First-principles data

Q: What does GGA-PBEsol give for a neutral indium antisite on the bismuth site (In_Bi) in Au4InBiSb2 [I4/mmm] (32-atom simulation cell, with respect to the elemental phases)?
A: The E_form is -0.3 eV.

Experiment gives Si2Te3 (P-31c) a formation enthalpy of -0.161 eV/atom (298 K).
Task: estimate the MS0 result for silicon sesquitelluride [P-31m] (remark: doubtful: it includes the strain energy of another functional's geometry).
Answer: enthalpy of formation 0.1 eV/atom

Q: What does r2SCAN+D3(BJ)+SOC give for LaPd9In2 [P4/mmm]?
A: The N(E) within ~0.4 eV of EF is 0.593 states/eV per atom.

Q: What does PET-OMat-S (machine-learned potential) give for Fe3Ni4 [Immm]?
A: The enthalpy of formation is -0.1 eV/atom.

Q: What does DFT-LDA give for germanium replacing arsenic (Ge_As) in YFe4As2 [P42/mnm] (site fraction 1/8) (remark: doubtful: it includes the strain energy of another functional's geometry)?
A: The substitution energy E_sub is 0.7 eV.

Q: What does PET-OMat-S (machine-learned potential) give for a neutral silicon vacancy defect (Va_Si) in V5Ga2Si [Fmmm] (32-atom simulation cell, with respect to the elemental phases)?
A: The E_form is 4.3 eV.

Task: estimate the HSEsol result for Ga3AlB4N8 [P3m1].
Answer: calculated maximum bandgap in the neighbourhood of the Fermi energy 4.522 eV and calculated E_LUMO − E_HOMO 4.522 eV

Q: What does GGA-PBEsol give for AgAu4In [C2]?
A: The enthalpy of formation is -0.1 eV/atom.

Task: estimate the GGA-PBEsol result for the (11-20) surface of Sr2SbBr [R-3m] (11.9 Å film).
Answer: surface energy per unit area 0.6 J/m²

Q: What does PBEsol+DMFT give for a (001) film of MnNi2 (about 11 Å thick ({100} on the underlying cubic axes), with Fe for the outermost Mn)?
A: The calculated bandgap energy is 0.0 eV.

In the lab, UAsS (P4/nmm) shows a saturation moment per atom of 0.39 μB (4.2 K, spontaneous moment from easy-axis magnetisation).
Q: What does HISS give for UAsS [P4/nmm]?
A: The total magnetic moment per atom is 0.9 Bohr magnetons per atom.

Task: estimate the SOGGA result for K2MgSnTe4 [I-42m].
Answer: elastic modulus C13 9.48 GPa, elastic modulus C33 52.07 GPa, elastic modulus C44 11.21 GPa, Voigt-Reuss-Hill Poisson ratio ν_VRH 0.243, longitudinal sound speed in the polycrystalline material 2.780 km/s and vt (polycrystal) 1.619 km/s

Task: estimate the r2SCANh result for tin replacing cobalt (Sn_Co) in AgCoF4 [Cmmm] (site fraction 1/4) (remark: not the ground state).
Answer: calculated E_LUMO − E_HOMO 0.000 eV, total spin moment per cell 11 μ_B and largest local magnetic moment (spin contribution) 3.193 μ_B

Task: estimate the r²SCAN result for Ga5AlP4As2 [Cm].
Answer: a-axis lattice constant 6.766 Å, cell length b 11.72 Å and unit cell dimension c 6.768 Å

Task: estimate the HSE result for the (1 1 0) Sc6As2S surface [C2/m] (7.0 Å thick) (remark: doubtful: it includes the strain energy of another functional's geometry).
Answer: surface energy per unit area 1.5 J/m²

Task: estimate the DFT-LDA result for the (11-20) IrCo2Ni surface [P-6m2] (6.5 Å thick) (remark: doubtful: it includes the strain energy of another functional's geometry).
Answer: surface energy per unit area 3.3 J/m²

Task: estimate the HSE06+D3(BJ) result for a neutral sulfur antisite on the tellurium site (S_Te) (site 2 of 3) in Sn4S5Te3 [Pm] (24-atom simulation cell).
Answer: N(E) within ~0.4 eV of EF 0.079 states/eV per atom

Q: What does optB88-vdW+U give for the neutral hydrogen interstitial (H_i) in Mo3VS6Se2 [P-6m2] (36-atom simulation cell)?
A: The total spin moment per cell is 2 μ_B and the largest local magnetic moment (spin contribution) is 0.812 μ_B.

Task: estimate the TM result for a neutral zirconium antisite on the zinc site (Zr_Zn) in Zr4ZnGa [P4/mcc] (24-atom simulation cell) (remark: doubtful: the average over energy may be far from the value at the Fermi level itself, and can even change the other way).
Answer: N(E) within ~0.4 eV of EF 1.060 states/eV per atom

Q: What does DFT-LDA give for the (1 1 0) thortveitite-type scandium digermanate surface (10.3 Å thick)?
A: The calculated bandgap energy is 4.1 eV.

Q: What does MS0 give for antimony replacing tellurium (Sb_Te) (next to 4 Hg) in CdHg3STe3 [Amm2] (8.33% Sb doping)?
A: The calculated E_LUMO − E_HOMO is 0.000 eV.

Task: estimate the HSE03 result for La2Ag3InAl4 [P-4m2].
Answer: N(E) within ~0.4 eV of EF 0.403 states/eV per atom

Task: estimate the GGA-PBEsol result for the (0 1 0) Cd2HgSSe2 surface [Cmc21] (7.4 Å thick).
Answer: surface energy per unit area 0.3 J/m²

Q: What does HSE06+D3 give for a 2D sheet of InGaSe2 [C2/m] (2 layers thick)?
A: The calculated direct band gap is 2.143 eV.